Calculated properties

tetragonal zirconium dioxide [P4$_{2}$/nmc, tetragonal] by B3LYP -> computed E$_{g}$ 6.08 eV; vs observed: band gap 5.8 eV (tetragonal)
trigonal Ge$_{2}$SbScTe$_{5}$ [P3m1, trigonal] by B3LYP (remark: doubtful: the step to a band edge, which was taken from another method's bands, may not hold here) -> computed E$_{g}$ 1.09 eV
orthorhombic BaO$_{6}$PbZr$_{2}$ [Pmm2, orthorhombic], (100)-plane biaxial strain: +1.5% by HSE06 -> computed E$_{g}$ 4.89 eV
ZrMoSi4 [P2], +1.6% biaxial strain in the (010) plane, other dimensions held by r²SCAN -> computed E$_{g}$ 0.00 eV
orthorhombic tantala [Cmmm, orthorhombic], (001)-plane biaxial strain: +0.8% by PBE -> computed E$_{g}$ 2.24 eV; vs observed: unstrained Ta2O5 (phase not stated): band gap 4.0 eV
ilmenite-type silver antimonate by B3LYP -> computed E$_{g}$ 2.05 eV; vs observed: optical gap 2.5 eV (at room temperature, by spectroscopic ellipsometry, on a pressed pellet)
orthorhombic O$_{6}$Si$_{2}$Zr [C222, orthorhombic], with the lattice vectors of TiSi$_{2}$O$_{6}$ by PBE -> computed E$_{g}$ 5.08 eV
tetragonal GeHfO$_{8}$TiZr [I$\bar{4}$, tetragonal] by HSE06 -> computed E$_{g}$ 4.93 eV